Calculated properties

[WC] NaSc2BiO6 (R3, rhombohedral) (remark: doubtful): hole mass (harmonic mean over directions) = 4.647 m_e
[PBEsol] MnCu4ZnAlGa (P4/mmm, tetragonal): lowest optical phonon at the zone centre (negative if imaginary) = 128.7 cm⁻¹
[PBEsol] Fr3CuAg2P2 (C2/m, monoclinic): mean electron mass = 0.28 electron masses
[PBEsol] Sr2UCu2S5 (C2/m, monoclinic), uniaxial strain ε = +2% along [001]: volume = 20.9 Å³ per atom
[WC] Ga2Al3P5 (Cm), +1.5% uniaxial strain along [100], other dimensions held: theoretical smallest direct gap = 1.877 eV
[PET-OMAD-S (machine-learned potential)] VMo3B4 (P-1, triclinic): bulk modulus = 280 GPa
[HSE12s] IrSn2 (Fm-3m, cubic), -1.5% isotropic strain within the (110) plane: theoretical band gap = 0.00 eV [measured: unstrained IrSn2 (Fm-3m): band gap 0 eV (a metal, no gap)]
[BLYP] BaSrCo4O8 (P-3), +3% uniaxial strain along [0001], other dimensions held: net moment = 0.00 μB per atom
[r2SCAN] TiMoTaC3 (P3m1, trigonal), uniaxial strain ε = -2% along [0001]: lattice constant a = 3.122 Å, lattice constant c = 7.441 Å, density = 9.540 g/cm³, mean distance to the nearest neighbour = 2.180 Å, shortest distance from Mo to its first shell of neighbours = 2.181 Å, longest distance from Mo to its first shell of neighbours = 2.194 Å
[rVV10] C5H3I2N (Fmm2, orthorhombic), uniaxial strain ε = +1.5% along [100]: theoretical band gap = 2.63 eV
[EV93] CuGaSTe (Cc, monoclinic): hole mass (harmonic mean over directions) = 0.316 m_e
[rev-vdW-DF2] Ni2AuCuIn8 (P422, tetragonal), +2.25% shear deformation between [001] and [110]: density of states within about 0.4 eV of the Fermi level = 0.428 states/eV per atom
[LDA] HfTi4W5 (P4/mmm, tetragonal): energy of formation = 0.08 eV per atom
[PBEsol] Sr2Sc2O5 (P4/mmm, tetragonal) (remark: doubtful): hole mass (harmonic mean over directions) = 1.126 m_e
[PBEsol] ZrPtGe2 (P4/nmm, tetragonal), P = 4 GPa: density of states within about 0.2 eV of the Fermi level = 0.458 states/eV per atom
[PBEsol] Fe4AuGeC2 (P-6m2): transverse speed of sound in a polycrystal = 2.468 km/s, elastic Debye temperature = 375.5 K
[PBEsol] CdNi2Al (P4/mmm, tetragonal): elastic Debye temperature = 376.3 K
[PET-OMat-S (machine-learned potential)] Zn4TeSSe2 (Cm, monoclinic): bulk modulus = 53 GPa
[MN15] C28H18N2O2 (P2_1/c, monoclinic), P = 1.5 GPa: theoretical smallest direct gap = 2.409 eV [measured: C28H18N2O2 (P21/c): optical gap 1.7 eV (film, UV-vis absorption edge)]
[HSE06] MgCdZn2S4 (I-42m, tetragonal): theoretical band gap = 3.19 eV
[r2SCAN] MgRhCo2C (P4/mmm, tetragonal): net moment = 0.42 μB per atom
[PBEsol] BaNb5O8 (P4/m, tetragonal), +0.75% isotropic strain within the (001) plane: density of states within about 0.4 eV of the Fermi level = 0.201 states/eV per atom, energy relative to the unstrained cell = 1.830 meV/atom, mean in-plane stress, positive in tension = 2.989 GPa
[LDA] O (P4_12_12, tetragonal), P = 2 GPa: volume = 12.3 Å³ per atom
[r²SCAN+D3(BJ)-ATM+SOC] IrAgS4 (P2/m, monoclinic): volume = 18.5 Å³ per atom